DFT results

zinc-blende manganese sulfide / r2SCANh / spin contribution to the Mn magnetic moment: 4.25 Bohr magnetons [measured: ordered moment 5 μB (β, zinc blende, for Mn)]
Heusler GaVMn2 (Fm-3m, no. 225) / optB88-vdW / spin contribution to the Mn magnetic moment: 1.36 Bohr magnetons / spin contribution to the V magnetic moment: 0.73 Bohr magnetons [measured: ordered moment -1.28 μB (for Mn, 295 K, neutron diffraction at room temperature), ordered moment 0.7 μB (for V, with roughly 8% anti-site disorder, at 6 K, by neutron diffraction)]
trigonal manganese(II) bromide (P-3m1, no. 164) / optB86b-vdW / spin contribution to the Mn magnetic moment: 4.37 Bohr magnetons [measured: ordered moment 5 μB (trigonal, for Mn, 1.35 K)]
pyrite-type manganese disulfide / r2SCAN0 / spin contribution to the Mn magnetic moment: 4.49 Bohr magnetons [measured: ordered moment 5 μB (pyrite, for Mn)]
rock-salt MnO (Fm-3m) / LAK / spin contribution to the Mn magnetic moment: 4.24 Bohr magnetons [measured: ordered moment 4.58 μB (for Mn)]
pyrite-type manganese diselenide / r2SCAN / spin contribution to the Mn magnetic moment: 4.34 Bohr magnetons [measured: ordered moment 5 μB (pyrite, for Mn)]
Mn3Sn (P63/mmc) / RPBE / spin contribution to the Mn magnetic moment: 3.26 Bohr magnetons [measured: ordered moment 2.54 μB (single crystal, for Mn, single-crystal neutron diffraction at 300 K)]
tetragonal manganese germanium diphosphide (I-42d, no. 122) / HSEsol / spin contribution to the Mn magnetic moment: 4.14 Bohr magnetons
alpha-manganese(III) oxide (Pbca, no. 61) / HSE06+D3 / spin contribution to the Mn magnetic moment: 3.35 Bohr magnetons [measured: ordered moment 4.2 μB (for Mn, 2 K, neutron powder diffraction)]
cubic Mn4Be3Si3O12S (P-43n, no. 218) / HSEsol / spin contribution to the Mn magnetic moment: 4.07 Bohr magnetons
2-manganese tetraphosphide / PBE / spin contribution to the Mn magnetic moment: 0.00 Bohr magnetons
huebnerite manganese tungstate / r2SCAN+rVV10 / spin contribution to the Mn magnetic moment: 4.05 Bohr magnetons [measured: ordered moment 4.42 μB (for Mn)]
pyrophanite (manganese titanate) / PBE / spin contribution to the Mn magnetic moment: 3.92 Bohr magnetons [measured: ordered moment 4.529 μB (for Mn, 5 K, neutron powder diffraction)]
orthorhombic Mn3B4 (Immm, no. 71) / BEEF-vdW / spin contribution to the Mn magnetic moment: 1.83 Bohr magnetons [measured: ordered moment 2.92 μB (orthorhombic, for Mn, 4.2 K, Mn I site)]
α-manganese sulfate / revTPSS / spin contribution to the Mn magnetic moment: 4.14 Bohr magnetons [measured: ordered moment 4.8 μB (orthorhombic, for Mn, 4.2 K)]
monoclinic bismuth manganite (C2/c, no. 15) / MS2 / spin contribution to the Mn magnetic moment: 3.24 Bohr magnetons [measured: BiMnO3 (monoclinic perovskite, C2): ordered moment 3.2 μB (for Mn, 20 K, neutron powder diffraction)]
MnSiO3 (P21/c) / revPBE+D3 (remark: D3 may have made this false) / spin contribution to the Mn magnetic moment: 4.09 Bohr magnetons
Heusler Mn2VAl (Fm-3m) / PBE+D3 / spin contribution to the Mn magnetic moment: 1.33 Bohr magnetons / spin contribution to the V magnetic moment: 0.67 Bohr magnetons [measured: ordered moment 1.5 μB (for Mn, give or take 0.3, by neutron diffraction), ordered moment 0.9 μB (for V, by neutron diffraction)]
D8₈ Mn5Si3 / r2SCAN+D3 / spin contribution to the Mn magnetic moment: 3.22 Bohr magnetons [measured: ordered moment 2.3 μB (for Mn, the largest of the sites' moments)]
monoclinic manganese tetraboride (P2_1/c, no. 14) / rVV10 / spin contribution to the Mn magnetic moment: 0.00 Bohr magnetons
tephroite (manganese orthosilicate) / optB86b-vdW / spin contribution to the Mn magnetic moment: 4.12 Bohr magnetons [measured: ordered moment 5 μB (orthorhombic, for Mn, 4.2 K)]
tetragonal Mn2B (I4/mcm) / rev-vdW-DF2 / spin contribution to the Mn magnetic moment: 0.89 Bohr magnetons / spin contribution to the B magnetic moment: 0.00 Bohr magnetons
alpha-manganese molybdate (C2/m, no. 12) / LDA (remark: it relaxed far from the starting structure) / spin contribution to the Mn magnetic moment: 3.43 Bohr magnetons
C14 Mn2Sc / vdW-DF-cx / spin contribution to the Mn magnetic moment: 1.03 Bohr magnetons